Computed values

## La3PO3 (C2/m, monoclinic)
r2SCAN results
bulk elastic modulus: 88 GPa

## Cu3Se2O6Cl2 (P-1, triclinic)
r2SCAN results
mean atomic volume: 15.8 Å^3/atom
measured: volume = 15.50 Å³/atom (diffraction)